First-principles data

La$_{3}$H$_{3}$I$_{2}$ClBr$_{3}$ (space group Cm, #8) was studied in r2SCAN+D3(BJ) (remark: doubtful), where its conduction-band effective mass equals 2.65 mₑ. ZnInGaZrN4 (space group Pm) was studied in DFT-HSE06, where its calculated direct gap E$_{g}$,dir equals 1.607 eV, its Voigt–Reuss–Hill shear modulus equals 58.76 GPa, its Young's modulus (Voigt–Reuss–Hill average) equals 156.1 GPa, its Poisson's ratio ν$_{H}$ in the Hill approximation equals 0.329, its v$_{L}$ (polycrystal) equals 6.154 km/s and its v$_{t}$ (polycrystal) equals 3.110 km/s. Within DFT-HSE06, CaPbCdO$_{2}$Cl$_{2}$ (space group Cm, #8) (remark: doubtful) is found to have a harmonic average of the effective mass of holes over crystal directions of 1.038 mₑ. CaSeO$_{4}$ (space group Pmn2$_{1}$, #31) was studied in DFT-PBEsol (remark: without LO-TO splitting), where its top zone-centre optical mode equals 887 1/cm. Within r2SCAN-L, La$_{2}$FeZnO$_{6}$ (space group R$\bar{3}$, #148) (at 15 GPa) is found to have a calculated electronic band gap of 0.4 eV. AgZn2InSe4 (space group I-42m) was studied in TM, where its enthalpy of formation equals -0.4 eV atom⁻¹. Within DFT-PBEsol, ordered Zn$_{0.5}$Cd$_{0.5}$SnPAs (space group C2, #5) is found to have an incompressibility of 63 GPa. Within PBEsol+D3(BJ), AlN (+1.5% shear strain between [1-100] and [11-20]) is found to have an elastic strain energy of 0.858 meV atom⁻¹ and a τ of 1.759 GPa. As$_{2}$CuO$_{4}$ (space group P4/ncc, #130) was studied in DFT-r2SCAN (remark: not the ground state; without LO-TO splitting), where its top zone-centre optical mode equals 710 1/cm. Experiment gives As2CuO4 (P42/mbc) a highest zone-centre phonon of 810 cm⁻¹ (micro-Raman). TlHgFCl$_{2}$ (space group P2$_{1}$/m, #11) was studied in r2SCAN+rVV10, where its lowest optical phonon frequency at Γ (imaginary shown as negative) equals -28.65 1/cm. ZnLaSn (space group I4/mmm, #139) was studied in SevenNet-0 (machine-learned potential), where its incompressibility equals 53 GPa. Within DFT-r2SCAN, AuAgIn (space group P4/nmm, #129) is found to have a calculated electronic band gap of 0.0 eV.